Simulation summary

We ran PBEsol on ordered Sn₀.₇₅Si₀.₂₅ [P4̄m2, no. 115] and found that its cell volume per atom is 30.7 Å³/atom.

When GaAlO₃ [Cm, no. 8] is calculated with PET-MAD-S 1.6 (machine-learned potential), the cell volume per atom is 9.9 Å³/atom.

Measurements on GeSe (Pnma) find a volume of 22.57 Å³/atom (diffraction). When orthorhombic germanium(II) selenide is calculated with LDA, the cell volume per atom is 21.2 Å³/atom.

When NaCaCoF6 [C2/c] is calculated with PBE+U, the cell volume per atom is 13.9 Å³/atom.

We ran AM05 on LiCaP [P6̄2m, no. 189] (biaxially strained by -1% in the (0001) plane) and found that its cell volume per atom is 18.7 Å³/atom.

When ordered PbSe₀.₅Te₀.₅ [Pm, no. 6] (biaxially strained by +1.5% in the (010) plane) is calculated with PET-MAD-S 1.6 (machine-learned potential), the cell volume per atom is 33.1 Å³/atom.

In the lab, Li2AgAl (F-43m) shows a volume of 16.00 Å³/atom (diffraction). We ran r2SCAN on Li2AgAl [Fm-3m] and found that its cell volume per atom is 15.1 Å³/atom.

When InTiCN [P4/mmm, no. 123] is calculated with PBE, the cell volume per atom is 11.9 Å³/atom.

When ordered Ge₀.₁Si₀.₉ [Imm2, no. 44] is calculated with PBEsol, the cell volume per atom is 20.3 Å³/atom.

When HfWO₅ [Pmm2, no. 25] is calculated with SevenNet-0 (machine-learned potential), the cell volume per atom is 14.5 Å³/atom.

We ran PET-OMat-S (machine-learned potential) on InGa3Sb3As [P3m1] and found that its cell volume per atom is 30.1 Å³/atom.

We ran PBE on Mg₂Cd [Cmcm, no. 63] and found that its cell volume per atom is 21.8 Å³/atom.

We ran PET-MAD-S 1.6 (machine-learned potential) on TaVSe₅ [Cmcm, no. 63] (at a pressure of 6 GPa) and found that its cell volume per atom is 26.5 Å³/atom.

Experiment gives MnB4 (C2/m) a volume of 7.33 Å³/atom (diffraction). When MnB4 [Immm] (spins ferromagnetic) is calculated with LDA, the cell volume per atom is 7.0 Å³/atom.

We ran LDA on ordered Sn₀.₁₂₅Ge₀.₈₇₅Se [Cm, no. 8] (biaxially strained by +0.8% in the (001) plane) and found that its cell volume per atom is 22.5 Å³/atom.

We ran CHGNet 0.3.0 (machine-learned potential) on ordered Mg₀.₂Zn₀.₈S [R3m, no. 160] (uniaxially strained by -1.2% along [112̄0]) and found that its cell volume per atom is 20.7 Å³/atom.